{"formula": "Mg6MnO8", "sg": "Fm-3m", "case": "-0.5% uniaxial strain along [001]", "xc": "PBEsol+SOC", "total magnetic moment per atom [μB/atom]": 0.20}
{"formula": "BaHfS4Sr", "sg": "Cmmm", "case": "+1% biaxial strain in the (001) plane", "xc": "r2SCAN+SOC", "remark": "doubtful", "direction-averaged hole mass mh (harmonic mean) [m0]": 0.903}
{"formula": "Al5Mo", "sg": "P321", "lab value": "volume = 15.45 Å³/atom (diffraction)", "xc": "GGA-PBEsol", "mean atomic volume [A^3/atom]": 15.2}
{"formula": "Y2Ge2O7", "sg": "P43212", "xc": "r2SCAN+D3(BJ)-ATM", "formation energy [eV/atom]": -2.88}
{"formula": "MoOs3", "sg": "Pmmn", "xc": "r²SCAN", "unit-cell parameter a [Å]": 4.366, "b lattice parameter [Å]": 5.508, "c-axis lattice parameter [Å]": 4.783, "volumetric mass density [g/cc]": 19.25, "average distance from each atom to its closest neighbor [Å]": 2.695, "shortest Mo–neighbor distance in the first coordination shell [Å]": 2.699}
{"formula": "Ni3Pt4Ru", "sg": "I4/mmm", "xc": "PBEsol+DMFT", "largest long-lived d-shell local moment in the paramagnetic state [μ_B]": 0.443, "largest instantaneous d-shell magnetic moment [μ_B]": 1.639, "quasiparticle mass enhancement 1/Z": 1.652}
{"formula": "AlNbRu4Co2", "sg": "Pmm2", "xc": "r²SCAN", "volumetric mass density [g/cc]": 10.06, "average distance from each atom to its closest neighbor [Å]": 2.618, "unit-cell parameter a [Å]": 3.734, "b lattice parameter [Å]": 3.755, "c-axis lattice parameter [Å]": 7.559, "avg. NN distance at the Al site (12 neighbors) [Å]": 2.662}
{"formula": "1T-titanium(IV) sulfide", "sg": "P-3m1", "case": "+3% shear strain between [1-100] and [11-20]", "xc": "r²SCAN", "density of states N(E) averaged over approximately EF ± 0.2 eV [states/eV per atom]": 0.074}